Simulation summary

| crystal | symmetry | case | theory | computed band gap [eV] | lab value |
|---|---|---|---|---|---|
| In3Sc4N7 | R3m | -3% uniaxial strain along [0001] | DD-r2SCANH | 2.03 | - |
| ZrTa2C | Cmmm | - | HISS | 0.00 | - |
| KC | P-62m | - | WC | 3.56 | - |
| YAlI4 | C2/m | on the lattice of YGaI4 | HSE06 | 1.10 | - |
| InSbS3 | C2/m | -0.5% biaxial strain in the (100) plane | HSE06+D3(BJ) | 1.63 | - |
| Bi2Ba2O2Te2S | C2/m | - | HSE12s | 1.73 | - |
| Cd2Pb2SSe3 | R3m | - | optB88-vdW | 0.38 | - |
| zinc-blende GaSb | F-43m | - | HSE06 | 0.78 | band gap = 0.7 eV (zincblende, 300 K) |
| SbCrF6 | R-3 | - | r2SCAN | 2.72 | - |
| ZnCN2 | R-3m | - | DD-r2SCANH | 4.11 | ZnCN2 (I-42d): band gap = 4.32 eV (indirect gap) |
| ordered In2Se2.5S0.5 | Cm | +1.2% uniaxial strain along [010] | r2SCANh | 1.32 | - |
| SrCaCdAsSb | Cmc21 | +1% uniaxial strain along [100] | HSE06 | 1.21 | - |
| AuAg2MnS4 | I-42m | +1% biaxial strain in the (001) plane, other dimensions held | SCAN+rVV10 | 0.00 | - |
| Bi3AuNi | P2_1/m | +6.75% shear strain between [010] and [001] | PBEsol | 0.00 | - |
| Al3As2Sb | P3m1 | - | HSE06 | 1.37 | - |
| Sn2Pb2S3Te | Cm | - | r2SCAN | 0.47 | - |
| La3SbBi2 | P-3m1 | - | r2SCAN+SOC | 0.00 | - |
| wurtzite CdSe | - | +1% biaxial strain in the (10-10) plane | PBEsol+D3(BJ) | 0.48 | unstrained CdSe (P63mc): band gap = 1.7 eV (bulk) |
| TlCdF6 | P-1 | - | HSE06+D3(BJ) | 0.00 | - |
| MoWNbTa | I4/mmm | - | HSE06 | 0.00 | - |
| SnInRhRu | F-43m | - | HSE06 | 0.00 | - |
| GeTiO3 | R-3 | - | PBEsol | 1.13 | - |
| GaAlN2 | R3m | - | mBJ | 3.75 | - |
| Sn3Zn4GeN8 | P1 | at 15 GPa | r2SCAN | 1.11 | - |